compound, symmetry, lab value, method, computed energy band gap [eV]
monoclinic V2O5 (vanadium pentoxide), #12, "V2O5 (orthorhombic Pmmn): optical gap = 2.11 eV (powder, 300 K, UV-vis diffuse reflectance)", r²SCAN, 2.37
cubic distrontium silicide, -, -, HSE, 0.75